Q: What does AM05 give for WO3 (tungstia) in P4/nmm, no. 129?
A: The average volume per atom is 14.0 Å³ per atom.
When it is measured, the volume is 13.83 Å³/atom (diffraction).

Q: What does HSE give for ordered Mg0.2Hg0.4Cd0.4Te in R3m, no. 160 (same cell size and shape as MgHg2Zn2Te5)?
A: The theoretical smallest valence-to-conduction band gap at the same k-point is 1.106 eV.

Q: What does HSE give for SnNiPd2 in P4/mmm, no. 123?
A: The bulk modulus is 168 GPa.

Task: estimate the GGA-PBEsol result for NiInLi2F8 in Cmmm, no. 65 (remark: doubtful).
Answer: m_e* 3.02 m_e

Q: What does SevenNet-l3i5 (machine-learned potential) give for Sn2Ge5Se3Te4 in Cm, no. 8?
A: The VRH shear modulus G is 11.50 GPa, the VRH Young's modulus is 30.68 GPa, the Hill-averaged Poisson ratio is 0.334, the polycrystalline P-wave velocity is 2.864 km s⁻¹, the transverse wave speed c_T in a polycrystalline solid is 1.431 km s⁻¹ and the Debye temperature from elastic constants is 156.6 K.

Task: estimate the PET-OMAD-S (machine-learned potential) result for hexagonal tungsten mononitride in P-6m2, no. 187.
Answer: bulk modulus 360 GPa
As measured, it has a bulk modulus of 383 GPa.

Q: What does PET-MAD-S 1.6 (machine-learned potential) give for SnAlPt2Ca in P4/nmm, no. 129?
A: The average volume per atom is 20.6 Å³ per atom.

Q: What does r²SCAN give for Sc4AlC2Pb in P-6m2, no. 187?
A: The average volume per atom is 18.2 Å³ per atom.

Task: estimate the r²SCAN+D4 result for C20H10N2 in P-1 (at 6 GPa) (remark: doubtful: the cell isn't fully relaxed).
Answer: average volume per atom 8.0 Å³ per atom
In the lab, C20H10N2 (P-1) at ambient pressure shows a volume of 10.24 Å³/atom (100 K, diffraction).

Task: estimate the GGA-PBEsol result for Ag2GeSSe2 in Cmc21, no. 36 (under biaxial strain of +1.2% in the (001) plane).
Answer: total energy per atom referenced to zero strain 1.714 meV atom⁻¹, average in-plane stress (σ_xx + σ_yy)/2 (tensile > 0) 1.005 GPa and D(E) averaged from about 0.4 eV below to about 0.4 eV above E_F 0.129 states/eV per atom

Task: estimate the OFR2 result for ordered Sn0.25Ge0.625Si0.125 in Pmm2, no. 25.
Answer: average volume per atom 25.0 Å³ per atom

Task: estimate the GGA-PBEsol result for CeIrSn3 in I4mm.
Answer: formation energy per atom -0.46 eV atom⁻¹

Q: What does GGA-PBEsol give for HgSn2Pb2S5 in R3m, no. 160?
A: The average volume per atom is 23.8 Å³ per atom.

Q: What does GGA-PBEsol give for Rh3TaB in Pm-3m, no. 221 (same cell size and shape as HfRh3B)?
A: The bulk modulus is 246 GPa.

Task: estimate the DFT-LDA result for NiAgCuAl in Pmmm.
Answer: D(E) averaged from about 0.2 eV below to about 0.2 eV above E_F 0.431 states/eV per atom and average electron speed at the Fermi level 5.875 10⁵ m/s

Q: What does AM05 give for B2CSe in I-42d, no. 122?
A: The m_e* is 0.32 m_e.